Calculated properties

Zr5S2 (zirconium sulfide) (C2/c, no. 15), (20-1) face by r2SCAN meta-GGA -> surface formation energy 1.39 J m⁻²
Zr4CuGe (P4/mcc) by r2SCAN meta-GGA -> net spin moment 0.00 μ_B/atom
Mg6TiO8 (Fm-3m) by r2SCAN+rVV10 -> volume per atom 9.9 Å³ per atom
Li2CeAs2 (P-3m1) by r2SCAN meta-GGA -> volume per atom 21.5 Å³ per atom
Ca2HgSb (Amm2), (110) surface by r2SCAN+rVV10 -> WF 3.23 eV
MgO7S2 (P-1, no. 2) by r2SCAN meta-GGA -> volume per atom 13.5 Å³ per atom
Bi4O7 (P-1) by r2SCAN+rVV10 -> computed direct band gap 1.62 eV; vs experiment: band gap = 1.82 eV (powder, UV-vis diffuse reflectance)
LiPrSb (lithium praseodymium antimonide) (Pnma, no. 62), (001) face by r2SCAN meta-GGA (remark: perhaps lowered by a distortion) -> surface formation energy 0.77 J m⁻²
CaIrO3-type F3MgNa by r2SCAN meta-GGA -> bulk modulus B 72 GPa; vs experiment: bulk modulus = 54 GPa (powder, high-pressure XRD equation of state extrapolated to zero pressure)
Zr4NbTe4 (zirconium niobium telluride) (I4/m, no. 87) by r2SCAN+rVV10 -> volume per atom 24.5 Å³ per atom
Ca2ZnO3 (calcium zinc oxide) (Cmc2_1, no. 36) by HSE06 hybrid DFT -> computed E_g 4.08 eV
Cs2VF5 (cesium vanadium fluoride) (P4/mmm, no. 123) by r2SCANh -> volume per atom 21.7 Å³ per atom